{"formula": "CsBrF₂", "sg": "C2/m, No. 12", "xc": "HSE06 hybrid DFT", "calculated band gap [eV]": 4.91}
{"formula": "VNb₂C₂", "sg": "Immm, No. 71", "xc": "DFT (PBEsol)", "lowest optical phonon at the zone centre (negative if imaginary) [cm⁻¹]": 208.1}
{"formula": "laurite (RuS₂)", "case": "at 6 GPa", "xc": "DFT (PBEsol)", "bulk modulus [GPa]": 226}
{"formula": "Rb₂LaBiTeS₃", "sg": "Pm, No. 6", "xc": "PET-OMAD-S (machine-learned potential)", "shear modulus (Hill average) [GPa]": 16.60, "Young's modulus (Hill average) [GPa]": 42.07, "highest zone-centre vibration of the computed cell [cm⁻¹]": 216.0, "energy of mixing from Rb2LaBiTe4 and Rb2LaBiS4 in the P2/m structure [meV/atom]": 4.108, "Poisson's ratio (Hill average)": 0.267, "longitudinal speed of sound in a polycrystal [km/s]": 3.262}
{"formula": "anatase-type TaNO", "case": "+1.5% biaxial strain in the (001) plane", "xc": "HSE06 hybrid DFT", "calculated band gap [eV]": 2.49, "measured": "unstrained TaNO (P21/c): band gap 2.5 eV"}
{"formula": "Zr3S2Se4", "sg": "R3", "case": "at 1 GPa", "xc": "r2SCAN+D3(BJ)", "calculated smallest direct gap [eV]": 1.388}
{"formula": "Rh", "sg": "R3̄m, No. 166", "xc": "r2SCAN meta-GGA", "resistivity times mean free path, ρλ (in the basal plane) [10⁻¹⁶ Ω m²]": 4.005, "resistivity times mean free path, ρλ (along c) [10⁻¹⁶ Ω m²]": 4.367}
{"formula": "TaFeRh₂", "sg": "P4/mmm, No. 123", "xc": "BEEF-vdW", "remark": "doubtful", "volume [Å³/atom]": 14.5}
{"formula": "Li3TaO4", "sg": "I-42m", "case": "on the lattice of Li3VO4", "xc": "DSH", "calculated band gap [eV]": 9.23, "measured": "unstrained Li3TaO4 (alloy, Fm-3m): band gap 4.65 eV"}
{"formula": "SrMnSnSb", "sg": "Cmcm, No. 63", "xc": "HISS", "calculated band gap [eV]": 0.00}
{"formula": "Ti₂PtPd", "sg": "Cmmm, No. 65", "xc": "MACE-MPA-0 (machine-learned potential)", "volume [Å³/atom]": 15.6}
{"formula": "Rb3K2AgSb2", "sg": "R-3m", "xc": "revPBE0", "bulk modulus [GPa]": 14}
{"formula": "LiScAlBiO₆", "sg": "R3, No. 146", "case": "+3% uniaxial strain along [1-100]", "xc": "DFT (PBEsol)", "remark": "without LO-TO splitting", "highest zone-center phonon [cm-1]": 661}
{"formula": "AgBGeO4", "sg": "I-4", "xc": "DFT (PBEsol)", "calculated smallest direct gap [eV]": 2.329}
{"formula": "GaAlAsSb", "sg": "Pmm2, No. 25", "case": "at 3 GPa", "xc": "PBEsol+D3", "volume [Å³/atom]": 24.7}
{"formula": "NiPtBr6", "sg": "R-3", "xc": "BLYP", "remark": "not the ground state", "magnetic moment [μB/atom]": 0.24}
{"formula": "LuGaSe2", "sg": "R-3m", "xc": "PET-OMat-S (machine-learned potential)", "volume [Å³/atom]": 25.9}
{"formula": "Sc3NiCu2", "sg": "P4/mmm", "xc": "DFT (PBEsol)", "remark": "without LO-TO splitting", "highest zone-center phonon [cm-1]": 248}
{"formula": "Ta₄Pt", "sg": "R3̄m, No. 166", "xc": "r2SCAN meta-GGA", "density of states within about 0.2 eV of the Fermi level [states/eV per atom]": 0.964}
{"formula": "LaCo₃Pd₂", "sg": "Cmmm, No. 65", "xc": "r2SCAN meta-GGA", "lowest optical phonon at the zone centre (negative if imaginary) [cm⁻¹]": 69.20}
{"formula": "ordered Mg₀.₂Cd₀.₈O", "sg": "I4̄, No. 82", "case": "-2.25% uniaxial strain along [001], other dimensions held", "xc": "DFT-LDA", "calculated band gap [eV]": 0.20}
{"formula": "CdZn2HgSeTe3", "sg": "Cm", "xc": "r2SCAN meta-GGA", "electron effective mass [m_e]": 0.07}
{"formula": "Ca₂AsPS₆", "sg": "R3, No. 146", "xc": "SCAN", "remark": "doubtful: it includes the strain energy of another functional's geometry", "energy of mixing from CaPS3 and CaAsS3 in the R-3 structure [meV/atom]": 3.575}
{"formula": "AgAuSrSnCl₆", "sg": "R3, No. 146", "xc": "MACE-MPA-0 (machine-learned potential)", "volume [Å³/atom]": 30.2}
{"formula": "Ni₃Sn", "sg": "I4/mmm, No. 139", "xc": "RPA@r2SCAN", "energy relative to the Pm-3m structure [meV/atom]": 32.55}
{"formula": "ordered GeS₁.₅Se₀.₅", "sg": "Pm, No. 6", "case": "-2% biaxial strain in the (100) plane", "xc": "DFT-LDA", "energy relative to the unstrained cell [meV/atom]": 9.407, "mean in-plane stress, positive in tension [GPa]": -3.895}
{"formula": "BaCaOTe", "sg": "P6₃mc, No. 186", "xc": "DFT (PBEsol)", "hole mass (harmonic mean over directions) [m_e]": 0.839, "shear modulus (Hill average) [GPa]": 15.62, "Young's modulus (Hill average) [GPa]": 41.51, "elastic constant C11 [GPa]": 55.02, "elastic constant C12 [GPa]": 31.65}
{"formula": "ZnCdSe2", "sg": "P3m1", "case": "3 + 3 superlattice", "xc": "Stillinger-Weber (force field)", "volume [Å³/atom]": 25.1}
{"formula": "Ir₃Ni", "sg": "R3̄m, No. 166", "xc": "HSE03", "magnetic moment [μB/atom]": 0.25}
{"formula": "Na2HgBi", "sg": "Cmcm", "case": "on the lattice of Na2AuBi", "xc": "HSE06 hybrid DFT", "calculated band gap [eV]": 0.00}
{"formula": "TiMo₂CN₂", "sg": "I4mm, No. 107", "xc": "DFT (PBEsol)", "formation energy [eV/atom]": -0.70}
{"formula": "Mg₃Zn₄S₅Se₂", "sg": "R3m, No. 160", "xc": "r2SCAN+rVV10", "volume [Å³/atom]": 21.6}